Calculated properties

According to DFT (LDA), tetragonal SnPbGe₂ (tin lead germanide) (space group #115) has a density of states at the Fermi level of 0.119 states/eV per atom. At the DFT-PBEsol level, rhombohedral KLuS₂ (potassium lutetium sulfide) (space group #166) (at 1 GPa) shows an electron effective mass of 0.46 electron masses. At the DFT-PBEsol level, trigonal intermetallic NiAl₂ (space group #164) (-2.4% uniaxial strain along [0001], other dimensions held) (remark: without LO-TO splitting) shows a highest zone-center phonon of 389 cm⁻¹. At the PET-OMAD-S (machine-learned potential) level, delta-NbN (remark: without LO-TO splitting) shows a highest zone-center phonon of 442 cm⁻¹. At the DFT-PBEsol level, Sr2HfSnO6 (space group P4/m) shows a hole mass (harmonic mean over directions) of 1.105 m_e. At the DFT-HSE06 level, trigonal Mo₂SSe₂Te (space group #156) shows a calculated smallest direct gap of 1.953 eV. According to DFT-r2SCAN, tetragonal Ba₂PbSnO₆ (barium lead tin oxide) (space group #123) has a volume of 15 Å³ per atom. According to DFT-PBE, LiZrZn2 (space group Fm-3m) (at 2 GPa) has a calculated band gap of 0.0 eV. According to DFT-PBE, a two-dimensional (2D) nanosheet of LiTa₂S₄ (lithium tantalum sulfide) has a density of states within about 0.2 eV of the Fermi level of 0.343 states/eV per atom. According to DFT-PBE, rhombohedral CuScHfTiO₆ (space group #146) (remark: doubtful) has a hole mass (harmonic mean over directions) of 3.545 m_e. At the PBE+D3(BJ) level, monoclinic KCu₇O₄ (potassium copper oxide) (space group #12) shows a hole mass (harmonic mean over directions) of 1.087 m_e. According to DFT-PBEsol, rhombohedral TiAlO₃ (titanium aluminum oxide) (space group #161) has a formation energy of -2.9 eV per atom. At the RPBE level, MgTaOs2C4 (space group P4mm) shows a density of states within about 0.2 eV of the Fermi level of 0.300 states/eV per atom. At the CHGNet 0.3.0 (machine-learned potential) level, tetragonal Cd₂InSbO₂ (space group #139) (at 2.5 GPa) shows a volume of 19 Å³ per atom. According to GW (G₀W₀@PBE), rhombohedral In₂O₃ (indium oxide) (space group #160) has a calculated smallest direct gap of 1.414 eV. As measured, In2O3 (cubic bixbyite, Ia-3) has a band gap of 2.7 eV (single crystal, photoemission). At the DFT (LDA) level, R8 Ge (space group R-3) shows a density of states within about 0.2 eV of the Fermi level of 0.124 states/eV per atom and an energy relative to the P63/mmc structure of 108.0 meV/atom. According to DFT-PBEsol, rhombohedral Cs₂Cd₂Br₃Cl₃ (space group #166) has a formation energy of -1.4 eV per atom. According to DFT-r2SCAN, monoclinic ordered In₀.₅Al₀.₅N (space group #8) (+3.6% uniaxial strain along [010]) has an electron effective mass of 0.19 electron masses. According to DFT-PBE, rhombohedral Li₂HfWO₆ (lithium hafnium tungsten oxide) (space group #146) (on the lattice of Li2TiWO6) (remark: doubtful) has a hole mass (harmonic mean over directions) of 2.177 m_e. At the DFT-PBE level, orthorhombic ZrMoS₂ (zirconium molybdenum sulfide) (space group #25) shows a density of 6.475 g/cm³, a mean distance to the nearest neighbour of 2.537 Å, a lattice constant a of 3.313 Å, a lattice constant b of 3.366 Å, a lattice constant c of 5.779 Å and a mean distance from the Mo site to its 6 nearest neighbours of 2.522 Å. At the DFT-r2SCAN level, monoclinic ZrTa₃C₄ (zirconium tantalum carbide) (space group #12) (+0.5% biaxial strain in the (001) plane) shows a lattice constant a of 10.15 Å, a lattice constant b of 4.548 Å, a lattice constant c of 9.050 Å, a density of 12.16 g/cm³, a mean distance to the nearest neighbour of 2.241 Å and a shortest distance from C to its first shell of neighbours of 2.220 Å. According to DFT-PBE, monoclinic InGaO₃ (indium gallium oxide) (space group #8) (+1% uniaxial strain along [010]) has a hole mass (harmonic mean over directions) of 1.991 m_e. According to GLLB-SC, tetragonal AuI (gold iodide) (space group #138) has a calculated smallest direct gap of 2.581 eV. According to Tersoff (force field), wurtzite GaAs (+2.4% biaxial strain in the (0001) plane) has a lowest optical phonon at the zone centre (negative if imaginary) of 101.3 cm⁻¹.